Simulation summary

Within TM, AgCuS$_6$ [C2/m, #12] is found to have a density of electronic states g(E) within roughly 0.2 eV on either side of the Fermi level of 0.345 states/eV per atom.
Within DFT-r2SCAN, matlockite-type dysprosium oxide chloride is found to have a cell volume per atom of 17.0 Å³/atom.
Within DFT-PBEsol, LaMnSbO$_6$ [P312, #149] is found to have a lattice parameter a of 5.119 Å and a c-axis length of 5.183 Å.
Co$_3$RhAs$_4$P$_4$ [P1, #1] was studied in WC (remark: doubtful), where its hole effective mass m$_h$* harmonically averaged over directions equals 0.662 m_0.
The (11$\bar{2}$0) facet of CdCN$_2$ (cadmium carbodiimide) [R$\bar{3}$m, #166] (15.9 Å thick film) was studied in r2SCAN+D3(BJ), where its ionization energy equals 5.04 eV.
Within GW (G0W0 from r2SCAN), Na substituting for Ga in beta-GaS [P63/mmc] (1 in 16) is found to have a theoretical widest DOS gap near the Fermi level E$_F$ of 1.338 eV and a theoretical E$_{LUMO}$ − E$_{HOMO}$ of 1.338 eV. When undoped GaS (P63/mmc) is measured, the band gap is 2.4 eV (approximate).
A sheet of YZnPS was studied in DFT (LDA), where its ionization energy equals 6.29 eV.
Pb on the In site in InAu$_2$Bi [Pmmn, #59] (1 out of 8) was studied in DFT-HSE06, where its density of electronic states g(E) within roughly 0.4 eV on either side of the Fermi level equals 0.340 states/eV per atom.
FeVO4 [Imma] was studied in DFT-r2SCAN, where its largest atomic spin magnetic moment equals 3.970 μB. Experiment gives FeVO4 (P-1) an ordered moment of 4.51 μB (for Fe, the largest of three sites, along the ellipse's major axis, at 2 K, by neutron diffraction).
Within DFT-r2SCAN, a neutral Rb vacancy (11-fold site) in Rb4CuSi2O7 [P-1] (28-atom cell) (remark: doubtful) is found to have a total magnetization of the cell of 0.144 μB and a largest atomic spin magnetic moment of 0.368 μB.
Within DFT-r2SCAN, Cu$_6$AlSn [P$\bar{6}$m2, #187] is found to have a ρ$_{calc}$ of 8.362 g/cm³, an average nearest-neighbor distance ⟨d$_{NN}$⟩ of 2.581 Å, an average distance between Sn and its 12 nearest neighbours of 2.670 Å and an average distance between Al and its 12 nearest neighbours of 2.646 Å.
Within r2SCAN+SOC, neutral Bi on the In site in MgInBi [Pnma, #62] (24 atoms per supercell) is found to have a density of electronic states g(E) within roughly 0.4 eV on either side of the Fermi level of 0.307 states/eV per atom.
SrPd$_2$In [P6$_3$/mmc, #194] was studied in AM05, where its density of electronic states g(E) within roughly 0.4 eV on either side of the Fermi level equals 0.462 states/eV per atom.
Within DFT-PBEsol, Sn$_2$Ge$_6$Se$_6$TeS [Imm2, #44] is found to have a ΔH$_f$ of -0.26 eV/atom.
Bi on the Sn site in Zr$_3$SnO$_8$ [P$\bar{4}$3m, #215] (1 out of 4) was studied in DFT (LDA), where its theoretical widest DOS gap near the Fermi level E$_F$ equals 1.988 eV and its theoretical E$_{LUMO}$ − E$_{HOMO}$ equals 0.328 eV.
A (101) film of NbRh (about 11 Å thick, with V for the outermost Nb) was studied in DFT-HSE06, where its density of electronic states g(E) within roughly 0.2 eV on either side of the Fermi level equals 0.510 states/eV per atom, its spin polarization around the Fermi energy equals 14.93 % and its largest atomic spin magnetic moment equals 2.275 μB.
In$_4$Ga$_4$Al$_4$P$_{11}$N [Fmm2, #42] was studied in DFT-PBEsol, where its ΔH$_f$ equals -0.37 eV/atom.
Ca$_2$Pd$_3$Ag [R$\bar{3}$m, #166] was studied in DFT-r2SCAN, where its ΔH$_f$ equals -0.62 eV/atom.
Ge$_6$AsNO$_8$F$_6$ [R3, #146] was studied in DFT-HSE06, where its absorption edge at α = 10 μm⁻¹ equals 3.640 eV, its spectral reflectance at 589 nm equals 10.11 %, its refractive index at a wavelength of 589 nm equals 1.933, its k (589 nm) equals 0.000, its refractive index at a wavelength of 193 nm equals 2.474 and its k (193 nm) equals 1.220.
Within DFT (LDA), a (010)-oriented slab of Ag$_3$O$_4$ (trisilver tetroxide) (slab thickness of about 9 Å) is found to have a theoretical E$_g$ of 0.00 eV.
Pd3Pb2Te2 [Pmmn] was studied in vdW-DF2, where its density of electronic states g(E) within roughly 0.4 eV on either side of the Fermi level equals 0.324 states/eV per atom.
Within PET-MAD-S 1.6 (machine-learned potential), BaPt$_4$In$_6$ [I$\bar{4}$2m, #121] is found to have a lowest zone-centre optic mode frequency (negative when imaginary) of 46.68 cm^-1.
Within DFT-r2SCAN, Bi on the Ge site in chalcopyrite cadmium germanium diarsenide [I$\bar{4}$2d, #122] (1 out of 10) is found to have a ΔE$_{sub}$ of 1.24 eV.
Neutral Cu on the Te site (6-fold site) in CaLaCuTe$_3$ [Cmcm, #63] (36-atom simulation cell, with respect to the elemental phases) was studied in DFT-PBEsol, where its E$_f$ equals 3.58 eV.